First-principles data

## Rb<sub>6</sub>OSe<sub>2</sub> (space group P-3m1, #164)
an optimally tuned hybrid (PBE-based, with a spin-orbit correction) results
computed band gap indirectness (E<sub>dir</sub> − E<sub>g</sub>) from the optimally tuned hybrid: 0.00 eV

## MgRbH<sub>3</sub> (space group Pm-3m, #221)
r²SCAN results
formation energy: -0.3 eV per atom

## PdBe<sub>4</sub>O<sub>5</sub> (space group P4<sub>2</sub>/mmc, #131)
HSE results
computed bandgap: 1.9 eV

## CoScB<sub>2</sub>O<sub>6</sub> (space group R-3, #148)
r²SCAN results
formation energy: -2.6 eV per atom

## (H3O)GeCl3 (space group R3)
r2SCAN+D4 results
formation energy: -0.9 eV per atom

## Bi<sub>2</sub>Te<sub>3</sub> (space group R-3m, #166)
PBE+D3 results
average volume per atom: 34 Å³/atom
measured: volume = 33.95 Å³/atom (diffraction)

## SrTb2MgO5 (space group Immm)
r²SCAN results
remark: 4f moments left out
magnetization M: 0.0 μB/atom

## NiFeLi<sub>2</sub>H<sub>6</sub> (space group Fm-3m, #225)
r²SCAN results
remark: the magnetic order is undecided
highest magnetic moment on any atom: 1.00 Bohr magnetons
spontaneous magnetization: 0.34 T
Fermi-level spin polarization magnitude: 100 %

## BiTl<sub>3</sub>Cd (space group I4mm, #107)
GGA-PBEsol results
full-QHA α<sub>V</sub>/3 at 300 K (PBEsol): 37.3 ppm/°C
fraction of the positive thermal expansion canceled by negative-Grüneisen modes at 300 K (PBEsol): 0.0 %
(∂T/∂P)_S at 300 K from PBEsol: 16.8 K/GPa

## demicheleite-(Cl) (BiSCl) (space group Pnma)
r2SCAN+rVV10 results
largest principal effective mass of holes: 1.79 m₀
splitting between the top two valence bands at the VBM: 0.59 eV
smallest vertical gap to the next band up among states near the conduction band edge: 0.39 eV
closest approach in energy of the top valence band to the next lower band around the VBM: 0.30 eV
averaged effective mass of the heavier carrier type (electron or hole): 0.94 m₀
electron–hole directional contrast: 12.5

## SnLiBr<sub>3</sub> (space group R3c, #161)
GGA-PBEsol results
high-frequency dielectric constant ε<sub>∞</sub>: 4.96
wavenumber of the lowest optical phonon at the Γ point: 49 cm-1
highest phonon frequency at Γ with the non-analytical term correction: 262 cm-1
mean polar phonon frequency: 71 cm-1

## Rb2HfF6 (space group P-3m1)
r²SCAN results
magnetization M: 0.0 μB/atom

## Ge2Se3 (space group Cmc21)
r2SCAN+rVV10 results
remark: without LO-TO splitting
highest optical phonon frequency at Γ: 299 cm-1

## Hg2Zn2(SO4)3 (space group C2/c), no spin
r2SCAN+rVV10 results
formation energy: -1.4 eV per atom

## cubic Sb<sub>2</sub>O<sub>3</sub>
r²SCAN results
averaged effective mass of the heavier carrier type (electron or hole): 4.38 m₀
⟨m*⟩(heavier carrier)/⟨m*⟩(lighter carrier): 6.39

## Cu<sub>2</sub>Th<sub>2</sub>CaP<sub>4</sub> (space group R-3m, #166), temperature: 300
Boltzmann equation in PET-OMat, on a structure that the potential relaxed and DFT didn't results
mean lattice thermal conductivity κ<sub>L</sub> at 300 K (BTE, machine learning potential): 4.78 W/(m K)
MLIP-BTE average κ<sub>lat</sub> at 300 K with no isotope scattering: 4.85 W/(m K)
phonon ⟨Γ/ω⟩ at 300 K (MLIP, BTE): 1.1 %
off-diagonal fraction κ<sub>OD</sub>/κ<sub>L</sub> at 300 K (phonon Boltzmann transport, MLFF): 2 %
Γ<sub>4ph</sub>/Γ<sub>total</sub> of heat-carrying modes (300 K, BTE, ML potential): 21 %
phonon mean free path at which the normalized cumulative κ<sub>L</sub> reaches 0.5 (BTE with an MLFF, T = 300 K): 26.9 nm

## Tl2O3 (space group Pbcn)
r²SCAN results
average volume per atom: 14 Å³/atom
measured: Tl2O3 (Ia-3): volume = 14.61 Å³/atom (diffraction)

## Li<sub>4</sub>O<sub>3</sub> (space group C2/m, #12)
r²SCAN results
crystallographic density D<sub>x</sub>: 2.13 g cm⁻³
formation energy with respect to competing phases: 25 meV/atom
cohesive energy of the solid: 3.82 eV per atom

## AlMg<sub>2</sub>LiNa<sub>4</sub>F<sub>12</sub> (space group P-1, #2)
r²SCAN results
crystallographic density D<sub>x</sub>: 3.09 g cm⁻³
formation energy with respect to competing phases: 13 meV/atom
cohesive energy of the solid: 4.63 eV per atom

## AuAg<sub>2</sub>Lu<sub>3</sub>O<sub>6</sub> (space group C2/m, #12)
HSE results
computed E<sub>g</sub>^dir: 3.68 eV

## ZnNaRbTe<sub>2</sub> (space group C2/c, #15)
HSE results
computed E<sub>g</sub>^dir: 2.72 eV

## Zn<sub>3</sub>PICl<sub>2</sub> (space group Pm, #6)
HSE results
computed E<sub>g</sub>^dir: 2.85 eV

## Ca<sub>4</sub>LiB<sub>3</sub>N<sub>6</sub> (space group Im-3m, #229)
HSE results
average volume per atom: 13 Å³/atom
measured: volume = 12.86 Å³/atom (diffraction)

## SnAgMgLi (space group F-43m, #216)
r2SCAN, for the best-conducting or the mean polarisation results
remark: above a zero of ε1 at 0.94 eV that is too damped to count
energy of the lowest-lying plasmon mode for the most conducting or the mean polarization: 12.51 eV

## CuNi<sub>2</sub>Mg<sub>3</sub>H<sub>3</sub> (space group P-3m1, #164)
r²SCAN results
bulk modulus B<sub>0</sub>: 87 GPa

## ZrCuGe (space group Pnma)
r²SCAN results
formation energy: -0.6 eV per atom

## YNaF<sub>4</sub> (space group P3, #143)
r2SCAN+rVV10 results
crystallographic density D<sub>x</sub>: 4.39 g cm⁻³
formation energy with respect to competing phases: -35 meV/atom
cohesive energy of the solid: 5.56 eV per atom
measured: YNaF4 (β, fluorite structure, Fm-3m): density = 3.87 g/cm³ (298 K)

## Lu<sub>2</sub>C<sub>2</sub>Te (space group C2/m, #12)
r2SCAN+rVV10 results
magnetization M: 0.0 μB/atom

## CsB(OH)<sub>4</sub>·2H<sub>2</sub>O (space group P-42<sub>1</sub>c, #114)
HSE results
computed bandgap: 7.0 eV

## GaNH<sub>2</sub>I<sub>2</sub> (space group P2<sub>1</sub>2<sub>1</sub>2<sub>1</sub>, #19)
r²SCAN results
magnetization M: 0.0 μB/atom

## PtZnSn (space group Pnma)
r2SCAN+rVV10 results
formation energy: -0.4 eV per atom

## Ba<sub>2</sub>Na<sub>2</sub>Po<sub>2</sub>O (space group I4/mmm, #139)
r2SCAN+rVV10 results
average volume per atom: 31 Å³/atom